DFT results

According to r2SCAN meta-GGA, Zr3SiB [Cmcm] has a volume per atom of 18.1 Å^3/atom.

According to DFT (PBEsol), Ca2Mg4Se3S3 [P2/c] (2 + 2 superlattice) has a volume per atom of 20.4 Å^3/atom.

At the DFT-LDA level, tin antimonide [No. 51] (1 + 1 superlattice) shows a volume per atom of 27.1 Å^3/atom. In the lab, SnSb (Fm-3m) shows a volume of 28.79 Å³/atom (diffraction).

According to r2SCAN meta-GGA, Au5Ag5Pt2 [No. 51] (2 + 2 superlattice) has a volume per atom of 17.0 Å^3/atom.

At the r2SCAN meta-GGA level, Zr3Cd [Pm-3n] shows a volume per atom of 22.1 Å^3/atom.

According to DFT (PBEsol), PdCoSi2 [No. 31] (2 + 2 superlattice) has a volume per atom of 12.9 Å^3/atom.

At the HSE06 hybrid DFT level, Cs2BiSbS4 [P3m1] (3 + 3 superlattice) shows a volume per atom of 29.9 Å^3/atom.

At the DFT (PBEsol) level, ZrTiPd4 [Cmmm] shows a volume per atom of 15.8 Å^3/atom.

According to PET-OMAD-S (machine-learned potential), In2AlPBi2 [No. 119] has a volume per atom of 31.3 Å^3/atom.

At the DFT (PBEsol) level, AlAg2Ba [No. 63] shows a volume per atom of 25.0 Å^3/atom.

At the PET-OMat-S (machine-learned potential) level, TiZrBa2O6 [No. 99] (1 + 1 superlattice) shows a volume per atom of 14.3 Å^3/atom.

According to PET-OMat-S (machine-learned potential), SnMg2SrGe [No. 107] (3 + 3 superlattice) has a volume per atom of 26.2 Å^3/atom.